DFT results

When AgInSO [P2/m] is calculated with HSE06, the hole effective mass (harmonic mean over directions) is 0.523 m_0.
We ran r2SCAN on Y incorporated on the Ba sublattice (Y(Ba)) in Ba2SrMgO [P4/mmm] (1 in 12) and found that its electronic density of states near the Fermi level (within about 0.4 eV) is 0.729 states/eV per atom.
We ran PBEsol on the (0001) face of beta-polonium (12.6 Å film) and found that its surface energy σ is 0.50 J/m2.
When the (010) face of CsNa2F3 [Immm] (9.1 Å film) is calculated with LDA (remark: doubtful: it includes the strain energy of another functional's geometry), the surface energy σ is 0.45 J/m2.
When LaY4Bi4Sb [Immm] is calculated with r2SCAN, the electronic density of states near the Fermi level (within about 0.4 eV) is 0.129 states/eV per atom and the energy of mixing ΔE_mix (reference states: La5Bi4Sb and Y5Bi4Sb, both in space group Immm) is 10.76 meV per atom.
We ran PBEsol on the neutral Sn vacancy (V(Sn)) in La3Rh2PtSn3 [P31m] (27-atom cell) and found that its electronic density of states near the Fermi level (within about 0.4 eV) is 0.574 states/eV per atom.
We ran LDA on In incorporated on the Zn sublattice (In(Zn)) (site 2 of 2) in Rh3Zn [R-3m] (1 in 9) (remark: doubtful: it includes the strain energy of another functional's geometry) and found that its ΔE_sub is 0.38 eV.
When ordered Cd0.4Hg0.2Zn0.4Se [R3m] is calculated with BEEF-vdW, the theoretical largest spacing between adjacent energy levels near the Fermi level is 0.241 eV and the theoretical E_gap (HOMO-LUMO) is 0.241 eV.
When the (11-20) face of CaAuSb [P63mc] (4.6 Å film) is calculated with PBEsol, the mean nearest-neighbour distance is 2.767 Å, the slab thickness d between the centres of the outermost atoms is 2.683 Å and the min. internuclear distance is 2.765 Å.
We ran Stillinger-Weber (force field) on ordered CdS0.2Te0.2Se0.6 [Pm] and found that its volume is 28.3 Å^3/atom.
We ran r2SCAN on the (100) face of copper indium telluride [Pmn21] (6.6 Å film) and found that its mean nearest-neighbour distance is 2.607 Å, its slab thickness d between the centres of the outermost atoms is 4.806 Å and its min. internuclear distance is 2.514 Å.
When Ag incorporated on the Cu sublattice (Ag(Cu)) in CuSn2S4 [I41/amd] (1 in 4) is calculated with OFR2, the electronic density of states near the Fermi level (within about 0.4 eV) is 0.398 states/eV per atom.
We ran PBEsol on CaFeO2Cl [C2/m] and found that its electronic density of states near the Fermi level (within about 0.4 eV) is 0.411 states/eV per atom, its spin polarisation in the vicinity of the Fermi level is -43.61 % and its max. atomic spin moment ms is 3.270 μ_B.
When Sr2Ta2O7 [C2/m] is calculated with HSE06, the min. internuclear distance is 1.834 Å.
When CaMgTe2Mo2O12 [P-4] is calculated with rev-vdW-DF2, the formation energy is -2.12 eV/atom.
We ran LDA on Ag incorporated on the Nb sublattice (Ag(Nb)) in CuAu-type NbIr (1 in 16) and found that its electronic density of states near the Fermi level (within about 0.4 eV) is 0.827 states/eV per atom.
When the (11-20) face of ordered Cd0.25Hg0.75Se0.5Te0.5 [R3m] (11.2 Å film) is calculated with HSE06, the theoretical direct gap Eg,dir is 1.156 eV.
When a two-dimensional crystal of ordered In0.5Ga0.5Se [P3m1] (2 layers) is calculated with PET-OMat-S+D3(BJ) (machine-learned potential), the energy of cleavage is 0.34 J/m2.
When the neutral Pt vacancy (V(Pt)) (site 1 of 3) in La2Pt4Al3Sn [P-4m2] (30-atom cell) is calculated with rev-vdW-DF2, the electronic density of states near the Fermi level (within about 0.4 eV) is 0.552 states/eV per atom.
When ordered Sc0.75Ga0.25N [P-43m] is calculated with HSE06, the ρ is 3.950 g cm⁻³, the mean nearest-neighbour distance is 2.039 Å, the average distance from Sc to its 4 nearest neighbors is 2.095 Å and the average distance from Ga to its 4 nearest neighbors is 2.006 Å.
When Ru substituting for Ga (site 2 of 2) in γ-GaSe [R3m] (1 in 14) is calculated with PBEsol (remark: doubtful: it includes the strain energy of another functional's geometry), the ΔE_sub is 3.09 eV.
When the (11-20) face of Pd2CuIn [P3m1] (8.7 Å film) is calculated with HISS, the E_vac − EF is 4.17 eV.
Experimentally, KAs (P212121) has a = 6.425, b = 6.681, c = 11.602 Å (293 K, diffraction, on the paper's own axes). When KAs [P212121] is calculated with HSE06, the lattice parameter along the a axis is 6.444 Å, the lattice constant b is 6.767 Å, the unit-cell parameter c is 11.69 Å, the ρ is 2.972 g cm⁻³, the mean nearest-neighbour distance is 2.894 Å and the min. internuclear distance is 2.476 Å.
When the neutral Zn vacancy (V(Zn)) (site 2 of 7) in ordered Mg0.125Zn0.875S0.875Se0.125 [P3m1] (48-atom cell) is calculated with MS0 (remark: doubtful: the moment doesn't fit the electron count, so bands are partly filled on this k-mesh), the theoretical largest spacing between adjacent energy levels near the Fermi level is 2.234 eV and the theoretical E_gap (HOMO-LUMO) is 0.000 eV.
We ran LDA+U on a neutral native Ba interstitial (Ba(i)) in Ba2VPO7 [Cm] (33-atom cell) and found that its total spin magnetic moment of the cell is 2 μ_B and its max. atomic spin moment ms is 0.907 μ_B.
We ran PBEsol on a neutral Fe-on-Ru antisite (site 3 of 3) in Sc6Ru5Fe [Immm] (24-atom cell) and found that its mean outward NN displacement Δr around the defect is 0.019 Å and its largest displacement magnitude among host-lattice atoms is 0.043 Å.
When S incorporated on the O sublattice (S(O)) (4-fold site) in MgCuVO4 [Cmcm] (1 in 16) is calculated with WC (remark: doubtful: it includes the strain energy of another functional's geometry), the ΔE_sub is 3.09 eV.
We ran r2SCAN on Co incorporated on the Ni sublattice (Co(Ni)) (next to 4 Fe, 4 Mn and 4 Ni) in Mn2Fe3Ni3 [P4mm] (1 in 12) and found that its electronic density of states near the Fermi level (within about 0.4 eV) is 0.626 states/eV per atom, its spin polarisation in the vicinity of the Fermi level is -50.62 %, its total spin magnetic moment of the cell is 72.69 μ_B and its max. atomic spin moment ms is 3.637 μ_B.
In the lab, undoped BN (hexagonal layered, P63/mmc) shows a band gap of 6.08 eV (two-photon excitation spectroscopy). We ran HSE06 on Ga incorporated on the B sublattice (Ga(B)) in h-boron nitride [P63/mmc] (3.12% Ga) and found that its theoretical largest spacing between adjacent energy levels near the Fermi level is 5.129 eV and its theoretical E_gap (HOMO-LUMO) is 5.129 eV.
When Y6In2C [Fm-3m] is calculated with MACE-MPA-0 (machine-learned potential), the vL (polycrystal) is 4.285 km s⁻¹, the vt (polycrystal) is 2.636 km s⁻¹ and the θD from elastic constants is 291.7 K.
We ran PBEsol on Y incorporated on the Sc sublattice (Y(Sc)) (site 1 of 2) in MgSc2GeO6 [R3] (1 in 14) (remark: doubtful: the cell isn't fully relaxed) and found that its ΔE_sub is 0.27 eV.
We ran LDA+U on Ti incorporated on the vanadium sublattice (Ti(V)) in magnesium metavanadate [C2/m] (1 in 12) and found that its total spin magnetic moment of the cell is 1 μ_B and its max. atomic spin moment ms is 0.401 μ_B.